DFT results

formula & symmetry & system & method & remark & result & measured \\
\hline
Pd$_{2}$AgCu$_{5}$ & I4/mmm & substitutional Au impurity at the Cu site (next to 2 Ag, 6 Cu and 4 Pd), 1 in 20 & r2SCAN & - & lattice constant a 5.424 Å; lattice constant c 7.252 Å; mean distance from the doped site to its 12 nearest neighbours 2.716 Å; change in volume per atom 1.648 % & - \\
Hg$_{2}$NbF$_{6}$ & P$\bar{3}$1m & - & r2SCAN & - & lattice constant a 4.981 Å; lattice constant c 7.000 Å; density 6.714 g/cm³; mean distance to the nearest neighbour 2.122 Å; shortest distance between two atoms 1.906 Å & - \\
arsenic monosulfide & P2$_{1}$2$_{1}$2$_{1}$ & - & r2SCAN+D3(BJ) & - & lattice constant a 5.508 Å; lattice constant b 8.377 Å; lattice constant c 9.615 Å & - \\
alpha-cristobalite germanium dioxide & P4$_{1}$2$_{1}$2 & - & HSE06 & - & lattice constant a 5.093 Å; lattice constant c 7.224 Å; density 3.708 g/cm³; mean distance to the nearest neighbour 1.738 Å; shortest distance between two atoms 1.738 Å & a = 4.99, c = 7.06 Å (α-cristobalite type); GeO2 (phase not stated): density 4.25 g/cm³ \\
Sr$_{2}$CaAu$_{2}$ & P4/mbm & - & PBEsol & - & lattice constant a 8.090 Å; lattice constant c 4.491 Å; density 6.884 g/cm³; mean distance to the nearest neighbour 3.127 Å; shortest distance between two atoms 2.995 Å & - \\
tungsten digermanide & I4/mmm & substitutional vanadium impurity at the W site, 1 in 9 & r2SCAN & - & lattice constant a 3.317 Å; lattice constant c 8.177 Å; mean distance from the doped site to its 10 nearest neighbours 2.688 Å; change in volume per atom -0.462 % & - \\
karrooite (MgTi2O5) & Cmcm & Ga substituting for Mg, 16.7% Ga & r2SCAN & - & lattice constant a 3.727 Å; lattice constant b 9.718 Å; lattice constant c 10.04 Å; mean distance from the doped site to its 6 nearest neighbours 2.030 Å; change in volume per atom 0.100 % & - \\
Tl$_{2}$ZrBr$_{6}$ & C2/m & substitutional Pb impurity at the Tl site, 1 in 8 & r2SCAN & - & lattice constant a 12.97 Å; lattice constant b 7.485 Å; lattice constant c 7.700 Å; mean distance from the doped site to its 5 nearest neighbours 3.105 Å; change in volume per atom 0.139 % & - \\
Pb$_{2}$SnSSe$_{2}$ & Imm2 & - & HSE06 & - & lattice constant a 4.270 Å; lattice constant b 6.051 Å; lattice constant c 12.93 Å; density 7.188 g/cm³; mean distance to the nearest neighbour 2.929 Å; shortest distance between two atoms 2.900 Å & - \\
TaMn2B4 & Immm & - & PBEsol & - & lattice constant a 3.017 Å; lattice constant b 3.119 Å; lattice constant c 12.77 Å & - \\
Ba2OsInO6 & Fm-3m & - & r2SCAN & not the ground state & lattice constant a 8.237 Å & a = 8.224 Å (295 K, powder X-ray diffraction) \\
Cu2ZnSnS4 & I-42m & Hf substituting for Sn, 1 in 4 & HSE06 & - & lattice constant a 5.449 Å; lattice constant c 10.89 Å; mean distance from the doped site to its 4 nearest neighbours 2.407 Å; change in volume per atom 0.094 % & - \\
Mo & Im-3m & - & r2SCAN & - & lattice constant a 3.155 Å; density 10.15 g/cm³; mean distance to the nearest neighbour 2.732 Å; mean distance from Mo to its 8 nearest neighbours 2.732 Å & a = 3.14 Å, density 10.2 g/cm³ (cubic) \\
ZrSn$_{3}$S$_{8}$ & P3m1 & substitutional Nb impurity at the Sn site (site 1 of 3), 1 in 9 & r2SCAN+D3(BJ) & - & lattice constant a 3.664 Å; lattice constant c 23.71 Å; mean distance from the doped site to its 6 nearest neighbours 2.493 Å; change in volume per atom -0.237 % & - \\
YVO4 & C2/c & Ag substituting for V, 1 in 4 & r2SCAN & - & lattice constant a 7.476 Å; lattice constant b 11.02 Å; lattice constant c 5.282 Å; mean distance from the doped site to its 4 nearest neighbours 1.968 Å; change in volume per atom 0.534 % & - \\
IrNiO$_{4}$ & I4$_{1}$md & substitutional N impurity at the O site (next to 2 Ir and 1 Ni), 1 in 16 & r2SCAN & - & lattice constant a 6.239 Å; lattice constant c 6.074 Å; mean distance from the doped site to its 3 nearest neighbours 1.894 Å; change in volume per atom -0.487 % & - \\